Calculated properties

| formula | space group | system | functional | remark | result | experiment |
|---|---|---|---|---|---|---|
| Ruddlesden-Popper Zr2Ba3S7 | P42/mnm | - | HSE06 | - | computed band gap E_g 1.59 eV | band gap 1.28 eV (single crystal, 295 K, photoluminescence peak) |
| ZnAs | Pbca | at the r²SCAN equilibrium geometry | evGW0 | - | computed band gap E_g 0.93 eV | band gap 0.9 eV (diffuse reflectance) |
| MnPSe3 | R-3 | - | B3LYP | it relaxed far from the starting structure | local spin moment on Mn 4.50 μ_B | ordered moment 4.67 μB (for Mn, give or take 0.15, at 15 K, by neutron total scattering, on a powder) |
| A15 Nb3Sn | Pm-3n | - | PBE | - | elastic stiffness c33 214 GPa; elastic stiffness c44 26.0 GPa; elastic stiffness c66 26.0 GPa | C44 39.6 GPa (single crystal, 300 K, 24.5 at.% Sn, ultrasonic) |